CuAuMg6Zn4 (space group Imm2) / r²SCAN / density: 5.427 g/cm³ / mean distance to the nearest neighbour: 2.723 Å / lattice constant a: 8.590 Å / lattice constant b: 9.132 Å / lattice constant c: 5.210 Å / mean distance from Au to its 12 nearest neighbours: 2.875 Å
W2Nb2GeSi7 (space group P4mm) / r²SCAN+D3(BJ)-ATM / volume: 14.1 Å³ per atom
3R-AgInO2, +2% strain along [11-20], no Poisson relaxation / SOGGA (remark: without LO-TO splitting) / highest zone-center phonon frequency: 590 cm⁻¹ [expt.: unstrained AgInO2 (3-layer polytype, R-3m): highest zone-centre phonon 614 cm⁻¹ (powder, Raman)]
NiAuPb2 (space group P-3m1), -1.2% equibiaxial strain in (10-10) / DFT-LDA / volume: 20.5 Å³ per atom
Hf3PtS7Te (space group R3m) / DFT-LDA (remark: doubtful: it includes the strain energy of another functional's geometry) / formation energy: -1.20 eV per atom
SrGe5Te6 (space group C2/m) / HISS+SOC / calculated smallest direct gap: 1.203 eV
Ba2CrSbSO5 (space group I4mm) / WC / calculated band gap: 0.00 eV
Bi2Te2SeS (space group P-1) / GGA-PBEsol (remark: without LO-TO splitting) / highest zone-center phonon frequency: 257 cm⁻¹